Computed values

In₄S₄SeTe (P1) by PBEsol (remark: doubtful: it includes the strain energy of another functional's geometry) -> enthalpy of formation -0.45 eV atom⁻¹
scandium orthotantalate (Cmc2₁) by r2SCAN (remark: doubtful: it includes the strain energy of another functional's geometry) -> enthalpy of formation -3.36 eV atom⁻¹
HfZr₃ (Imm2) by PBE -> enthalpy of formation 0.00 eV atom⁻¹
CsSnI2Cl (P4/mmm) by r2SCAN -> enthalpy of formation -1.32 eV atom⁻¹
GaInSb₂ (Cm) by AM05 -> enthalpy of formation -0.11 eV atom⁻¹
CHf₂Si (Pmn2₁) by PBE (remark: doubtful: it includes the strain energy of another functional's geometry) -> enthalpy of formation -0.54 eV atom⁻¹
BiSbTe₃ (R3m) by SevenNet-l3i5+D3(BJ) (machine-learned potential) -> enthalpy of formation -0.19 eV atom⁻¹
Cu₂Mg Laves phase by r2SCAN (remark: doubtful: it includes the strain energy of another functional's geometry) -> enthalpy of formation -0.11 eV atom⁻¹ [measured: formation enthalpy = -38.09 kJ/mol (calorimetry)]
CSnZr₂ MAX phase by r2SCAN (remark: doubtful: it includes the strain energy of another functional's geometry) -> enthalpy of formation -0.92 eV atom⁻¹
Hf2TiSe6 (C2/m) by optB88-vdW -> enthalpy of formation -1.36 eV atom⁻¹
HfPt₂S₆ (P3̄1m), 2D sheet, 1 layer by PBE+D3(BJ) -> enthalpy of formation -0.70 eV atom⁻¹
AlHf₄N₂Sc (P6̄m2) by PBE (remark: doubtful: it includes the strain energy of another functional's geometry) -> enthalpy of formation -1.06 eV atom⁻¹
B20 ruthenium monosilicide by PBEsol (remark: doubtful: it includes the strain energy of another functional's geometry) -> enthalpy of formation -0.70 eV atom⁻¹ [measured: RuSi (phase not stated): formation enthalpy = -84.5 kJ/mol (298 K)]
anti-Ruddlesden-Popper OSb₂Sr₄ by MACE-MPA-0 (machine-learned potential) -> enthalpy of formation -1.62 eV atom⁻¹
GeSi₂ (P3m1) by LDA (remark: doubtful: it includes the strain energy of another functional's geometry) -> enthalpy of formation 0.01 eV atom⁻¹
HfO₈Ta₃ (Pmmm) by r2SCAN (remark: doubtful: it includes the strain energy of another functional's geometry) -> enthalpy of formation -2.99 eV atom⁻¹
Zn4TeSSe2 (Pm) by LDA -> enthalpy of formation -0.62 eV atom⁻¹
ferroelectric orthorhombic zirconium(IV) oxide by PBE -> enthalpy of formation -3.44 eV atom⁻¹ [measured: ZrO2 (phase not stated): formation enthalpy = -1086 kJ/mol, or -3.751 eV/atom (298 K)]
AgP₂S₆Sc (P3̄1c) by LDA -> enthalpy of formation -0.81 eV atom⁻¹
C₆GeSi₇ (Cm) by r2SCAN -> enthalpy of formation -0.11 eV atom⁻¹
CuHf₂LiSe₅ (Cmcm) by revPBE (remark: doubtful: it includes the strain energy of another functional's geometry) -> enthalpy of formation -1.10 eV atom⁻¹
HfNbTe₆Zr (Cm) by PBE (remark: doubtful: it includes the strain energy of another functional's geometry) -> enthalpy of formation -0.68 eV atom⁻¹
GePt₆Si₂ (P6̄) by r2SCAN -> enthalpy of formation -0.56 eV atom⁻¹
Ni₃O₄ (Fd3̄m) by PBEsol (remark: doubtful: it includes the strain energy of another functional's geometry) -> enthalpy of formation -0.85 eV atom⁻¹
CuAl5O8 (Pmna) by PBEsol -> enthalpy of formation -2.68 eV atom⁻¹
BiSbSeTe₂ (C2/m), 2D sheet, 1 layer by PBE+D3(BJ) -> enthalpy of formation -0.16 eV atom⁻¹
S₄Se₂Sn₃ (C2/m) by PBE (remark: doubtful: it includes the strain energy of another functional's geometry) -> enthalpy of formation -0.33 eV atom⁻¹
GeO₄Si (C222₁) by LDA (remark: doubtful: it includes the strain energy of another functional's geometry) -> enthalpy of formation -2.41 eV atom⁻¹
CHf₄P₄ (I4/mmm) by PBE (remark: doubtful: it includes the strain energy of another functional's geometry) -> enthalpy of formation -0.60 eV atom⁻¹
BaCaLi2Zn2 (Amm2) by SCAN (remark: doubtful: it includes the strain energy of another functional's geometry) -> enthalpy of formation -0.10 eV atom⁻¹
CuPt-type AlInP₂ by r2SCAN (remark: doubtful: it includes the strain energy of another functional's geometry) -> enthalpy of formation -0.53 eV atom⁻¹
MoS₂Te₂W (Cm), 2D sheet, 1 layer by r2SCAN+D3(BJ) -> enthalpy of formation -0.44 eV atom⁻¹